DFT results

triclinic Mg2CdCo2O5 (#1) was studied in r2SCAN, where its maximum spin magnetic moment on a single atom equals 2.640 μB.
In experiments on Ca2MnWO6 (P21/c), the ordered moment is 4.91 μB (for Mn, 1.9 K, neutron powder diffraction). double perovskite Ca2MnWO6 was studied in PBEsol, where its maximum spin magnetic moment on a single atom equals 4.274 μB.
Within AM05, Sr2MnGe2OS6 (P-421m) (spins alternating (100) planes) is found to have a maximum spin magnetic moment on a single atom of 4.426 μB.
orthorhombic Na3PuO4 (#69) ((001) biaxial strain, ε_∥ = +3.6%, ε_⊥ = 0) was studied in HSE06, where its maximum spin magnetic moment on a single atom equals 3.488 μB.
triclinic Fe2As2N3Br3 (#1) (at the lattice parameters of Fe2P2N3Br3) was studied in LDA, where its maximum spin magnetic moment on a single atom equals 2.992 μB.
In the lab, Cs2MnCl4 (I4/mmm) shows an ordered moment of 4.9 μB (α (low-temperature, K2NiF4 type), for Mn, 4.2 K, neutron diffraction). tetragonal Cs2MnCl4 (#139) was studied in LDA+U (remark: not the ground state), where its maximum spin magnetic moment on a single atom equals 4.598 μB.
rhombohedral PdNiF6 (#148) (parallel (FM) spin order) was studied in LDA+U, where its maximum spin magnetic moment on a single atom equals 1.740 μB.
monoclinic Co2P2O7 (#12) (parallel (FM) spin order) was studied in HSE06, where its maximum spin magnetic moment on a single atom equals 2.756 μB.
Within PBEsol+SOC, K3MnO4 (I-42m) is found to have a maximum spin magnetic moment on a single atom of 1.581 μB and a magnitude of the largest atomic orbital magnetic moment of 0.033 μB.
Within HSE06, Ti3VO8 (Immm) (+1.5% biaxial strain in the (100) plane, other dimensions held) is found to have a maximum spin magnetic moment on a single atom of 0.989 μB.
Within HSE06, monoclinic MnNiV2O7 (#5) (-3% strain applied along the [001] axis) (remark: not the ground state; doubtful: it relaxed to a cell whose proportions differ from the given one's by over 8%) is found to have a maximum spin magnetic moment on a single atom of 4.362 μB, an energy relative to the unstrained structure of 3.357 meV atom⁻¹ and a uniaxial normal stress (compression negative) of -2.831 GPa.
quadruple perovskite SrCu3Sn4O12 was studied in LDA, where its maximum spin magnetic moment on a single atom equals 0.577 μB.
Within PBE+U, orthorhombic Cs2Co2Si2O7 (#34) is found to have a maximum spin magnetic moment on a single atom of 2.660 μB.
Within LDA+U, hexagonal PuF3 (#194) is found to have a maximum spin magnetic moment on a single atom of 4.405 μB.
Within r2SCAN, rhombohedral BaNiSe2O8 (#148) is found to have a maximum spin magnetic moment on a single atom of 1.701 μB and a median optical excitation energy of 9.957 eV.
monoclinic Na3RuF7 (#8) (at the lattice parameters of Ag3RuF7) was studied in HSE06, where its maximum spin magnetic moment on a single atom equals 1.381 μB.
In the lab, unstrained Ni2SiO4 (Pnma) shows an ordered moment of 2.08 μB (for Ni, 2 K, neutron powder diffraction). Within PBEsol, cubic Ni2SiO4 (#227) (-1% strain applied along the [111] axis) is found to have a maximum spin magnetic moment on a single atom of 1.553 μB, an energy relative to the unstrained structure of 0.700 meV atom⁻¹ and a uniaxial normal stress (compression negative) of -2.248 GPa.
Within HSE06, orthorhombic VO2 (#63) (under biaxial strain of +2.25% in the (001) plane) is found to have a maximum spin magnetic moment on a single atom of 1.820 μB.
tetragonal BeMn3Te4 (#115) was studied in HSE06, where its maximum spin magnetic moment on a single atom equals 4.469 μB.
Within OFR2, rhombohedral CaFeSb2O6 (#146) (at the lattice parameters of CaFeBi2O6) is found to have a maximum spin magnetic moment on a single atom of 3.591 μB and a median optical excitation energy of 4.644 eV.
monoclinic H4NiO2Br2 (#12) was studied in HLE16, where its maximum spin magnetic moment on a single atom equals 1.393 μB.
tetragonal Sr2NiSeO6 (#87) was studied in PBEsol (remark: not the ground state), where its maximum spin magnetic moment on a single atom equals 1.460 μB.
Within r2SCAN, Pd2CrTe4 (C2/m) (spins up-down-up-down) is found to have a maximum spin magnetic moment on a single atom of 3.368 μB.
Mn2NiO8 (P-3) (spins 120° spiral) was studied in LDA+U, where its maximum spin magnetic moment on a single atom equals 1.525 μB and its total energy relative to the ferromagnetically initialised calculation equals 4.694 meV per Ni atom.
Within HSE06, post-perovskite CaRhO3 is found to have a maximum spin magnetic moment on a single atom of 0.653 μB.
Within r2SCAN, murdochite-type Mg6MnO8 is found to have a maximum spin magnetic moment on a single atom of 2.857 μB.
cubic Cu2ZnO4 (#227) was studied in LAK, where its maximum spin magnetic moment on a single atom equals 0.983 μB.
monoclinic CsTiSe2 (#15) (under biaxial strain of -1% in the (100) plane) was studied in WC, where its maximum spin magnetic moment on a single atom equals 1.035 μB.
cubic TiCo (#221) (-2.4% strain applied along the [111] axis) was studied in LDA (VWN) (remark: doubtful), where its maximum spin magnetic moment on a single atom equals 0.000 μB.
monoclinic ordered FeSi0.5Ge0.5 (#4) was studied in HSEsol, where its maximum spin magnetic moment on a single atom equals 2.294 μB.
Within HSE06, GdSBr (P4/nmm) is found to have a maximum spin magnetic moment on a single atom of 6.870 μB.
triclinic C10H2CuF12O4 (#2) (under 4 GPa pressure) was studied in LDA, where its maximum spin magnetic moment on a single atom equals 0.534 μB.